AuCuSr (space group P63/mmc) / DFT (r2SCAN) / average volume per atom: 24 Å3/atom
BiAlTi5 (space group I4/mmm) / DFT (r2SCAN) / average volume per atom: 18 Å3/atom
Zr6GeN2Te (space group Pmmn) / DFT (PBEsol) / average volume per atom: 17 Å3/atom
As4S29 (space group P1) / r2SCAN+D4 / average volume per atom: 27 Å3/atom
Sn2Zn7K2As8 (space group P42/nmc) / r2SCAN+rVV10 / average volume per atom: 23 Å3/atom
Ir2GeSi (space group Pmn21) / DFT (r2SCAN) / average volume per atom: 15 Å3/atom
SnSe2 (space group I-42d) / r2SCAN+rVV10 / average volume per atom: 30 Å3/atom; vs experiment: SnSe2 (P-3m1): volume 25.73 Å³/atom (diffraction)
Rb10Cs4Si4Te3F24 (space group R-3m) / DFT (r2SCAN) / average volume per atom: 25 Å3/atom